{"compound": "rhombohedral InSe", "system": "applied [1-100]–[11-20] shear of +1.12%", "method": "HSE06+D3", "theoretical Eg^dir [eV]": 1.220, "E(ε) − E(0) [meV/atom]": 0.297, "shearing stress (τ) [GPa]": 0.274, "experiment": "unstrained InSe (rhombohedral, R3m): smallest direct gap 1.35 eV"}
{"compound": "monoclinic In2TlCsI4", "space_group": "P2/m", "system": "uniaxial strain ∥ [010]: -0.5%", "method": "hybrid DFT (HSE06)", "theoretical Eg^dir [eV]": 2.752}
{"compound": "tetragonal CaBaF4", "space_group": "I4_1/amd", "method": "optB86b-vdW", "theoretical Eg^dir [eV]": 6.829}
{"compound": "orthorhombic MgCdSTe", "space_group": "Pmm2", "method": "revPBE0", "theoretical Eg^dir [eV]": 2.678}
{"compound": "monoclinic ThRb2Br2I4", "space_group": "C2/m", "method": "DD-r2SCANH+SOC", "theoretical Eg^dir [eV]": 5.320}
{"compound": "cubic double perovskite WZnBa2O6", "system": "biaxial ε∥ = +2.4%, (110) plane", "method": "DFT (r2SCAN)", "theoretical Eg^dir [eV]": 3.435}
{"compound": "trigonal LaH2I", "space_group": "P-3m1", "system": "applied [11-20]–[0001] shear of +1.8%", "method": "DFT-LDA", "theoretical Eg^dir [eV]": 2.419}
{"compound": "rhombohedral Zn4Mg3O7", "space_group": "R3m", "system": "biaxial ε∥ = +2%, (0001) plane", "method": "HISS", "theoretical Eg^dir [eV]": 3.844}
{"compound": "SnHfO3", "space_group": "R3m", "system": "-4.5% biaxial strain in the (0001) plane", "method": "hybrid DFT (HSE06)", "theoretical Eg^dir [eV]": 3.688}
{"compound": "orthorhombic ZnP2", "space_group": "Pna2_1", "method": "DD-RSH-CAM", "theoretical Eg^dir [eV]": 2.551, "experiment": "ZnP2 (P43212): smallest direct gap 2.46 eV (at an unstated temperature)"}
{"compound": "Mg3ZnO4", "space_group": "P4/mmm", "method": "HSE06@PBE", "theoretical Eg^dir [eV]": 5.331}
{"compound": "tetragonal SnSiO4", "space_group": "I-4", "system": "uniaxial strain ∥ [100]: -3.6%", "method": "DFT-LDA", "theoretical Eg^dir [eV]": 3.460}
{"compound": "HfO2", "space_group": "Pca21", "system": "-2% biaxial strain in the (100) plane", "method": "mBJ", "theoretical Eg^dir [eV]": 6.204, "experiment": "unstrained HfO2 (phase not stated): smallest direct gap 5.9 eV"}
{"compound": "tetragonal SrBaTe2", "space_group": "P4/mmm", "system": "pressure: 3 GPa", "method": "MVS", "theoretical Eg^dir [eV]": 2.155}
{"compound": "cubic BiCoZr", "space_group": "F-43m", "system": "uniaxial strain ∥ [110]: -1%", "method": "HLE17", "theoretical Eg^dir [eV]": 1.517}
{"compound": "monoclinic In2TeSe", "space_group": "Cm", "system": "+3% strain along [010], no Poisson relaxation", "method": "DFT-LDA", "theoretical Eg^dir [eV]": 0.644}
{"compound": "AgCd2GaTe4", "space_group": "I-42m", "system": "+0.5% biaxial strain in the (001) plane", "method": "hybrid DFT (HSE06)", "theoretical Eg^dir [eV]": 1.320, "E(ε) − E(0) [meV/atom]": 0.229, "average in-plane stress (tensile positive) [GPa]": 0.221}
{"compound": "trigonal AlSiCN", "space_group": "P3m1", "system": "uniaxial strain ∥ [11-20]: -2.4%", "method": "AM05", "theoretical Eg^dir [eV]": 4.057}
{"compound": "SnWMoS6", "space_group": "Cm", "method": "DFT-LDA", "theoretical Eg^dir [eV]": 0.545}
{"compound": "ZnTe", "space_group": "F-43m", "system": "+4.5% shear strain between [001] and [110]", "method": "DD-RSH-CAM", "theoretical Eg^dir [eV]": 2.237, "experiment": "unstrained ZnTe (cubic, F-43m): band gap 2.26 eV (300 K)"}
{"compound": "HgBeZn2S2Se2", "space_group": "P2", "system": "+1.5% shear strain between [001] and [010]", "method": "hybrid DFT (HSE06)", "theoretical Eg^dir [eV]": 2.079, "E(ε) − E(0) [meV/atom]": 0.613, "shearing stress (τ) [GPa]": 0.616}
{"compound": "rhombohedral HgCd3S2Se2", "space_group": "R3m", "method": "r2SCANh", "theoretical Eg^dir [eV]": 1.149}
{"compound": "monoclinic GaKBr3", "space_group": "C2/m", "system": "in the unit cell of RbGaBr3", "method": "hybrid DFT (HSE06)", "theoretical Eg^dir [eV]": 4.151}
{"compound": "cubic TiCaF6", "space_group": "Fm-3m", "system": "uniaxial strain ∥ [110]: +1%", "method": "hybrid DFT (HSE06)", "theoretical Eg^dir [eV]": 7.056}